Simulation summary

When the (100) surface of rock-salt YBi (Fm-3m) (ending in YBi over YBi) is calculated with r2SCAN+rVV10, the work function is 4.00 eV. When a (001) slab of tetragonal Fe$_2$GdSi$_2$ (I4/mmm) (Si-terminated, with 2 Fe beneath) is calculated with r2SCAN meta-GGA, the work function is 4.45 eV. When the (0001) surface of Zr2NiP2 (P63/mmc) (ending in Zr over P) is calculated with r2SCAN meta-GGA, the work function is 4.03 eV. When a (110) slab of monoclinic Ga$_3$Sc$_5$ (C2/m) (terminated by 2 Sc, with Sc beneath) is calculated with r2SCAN meta-GGA, the work function is 3.29 eV. When a (001) slab of monoclinic Ti$_2$Sc$_2$N$_3$ (C2/m) (Ti-terminated, with N beneath) is calculated with r2SCAN meta-GGA, the work function is 3.78 eV. We ran r2SCAN meta-GGA on a (100) slab of cubic Ni$_3$MgC (Pm-3m) (MgNi-terminated, with Ni$_2$C beneath) and found that its work function is 4.15 eV. When a (001) slab of tetragonal Fe$_2$BaAs$_2$ (I4/mmm) (terminated by a half-occupied layer of Ba, with As beneath) is calculated with r2SCAN meta-GGA, the work function is 1.12 eV. When it is measured, the work function is 1.8 eV (122-type iron arsenide, (001) face, photoemission spectroscopy). When the (0001) surface of Sc2MgZn3 (P-3m1) (ending in Mg over Zn) is calculated with r2SCAN meta-GGA, the work function is 3.42 eV.